Simulation summary

## Mo₄S₅Se₃ (Pm, no. 6), (001)-plane biaxial strain: +1.6%
PET-MAD-S 1.6+D3(BJ) (machine-learned potential) results
atomic volume: 19.4 Å³/atom

## Mo6InS8 (R-3)
PBEsol results
atomic volume: 17.9 Å³/atom

## Nb₂Ti₂CN₃ (Cmmm, no. 65)
PBEsol results
atomic volume: 10.1 Å³/atom

## antifluorite rubidium sulphide (Fm3̄m, no. 225), external pressure of 1 GPa
PBE+D3(BJ) results
atomic volume: 36.2 Å³/atom
experimental value: Rb2S (Fm-3m) at ambient pressure: volume = 37.31 Å³/atom (diffraction)

## ZrO2 (P42/nmc), at 3 GPa
PET-OMAD-S (machine-learned potential) results
atomic volume: 10.9 Å³/atom
experimental value: ZrO2 (P42/nmc) at ambient pressure: volume = 11.16 Å³/atom (diffraction)

## SnSi₅C₆ (P3m1, no. 156)
PET-OMat-S (machine-learned potential) results
atomic volume: 11.4 Å³/atom

## CdHgBr₂I₂ (Pmm2, no. 25)
LDA results
atomic volume: 33.3 Å³/atom

## Sc₂GaB₃N₆ (Cm, no. 8)
optB88-vdW results
atomic volume: 10.3 Å³/atom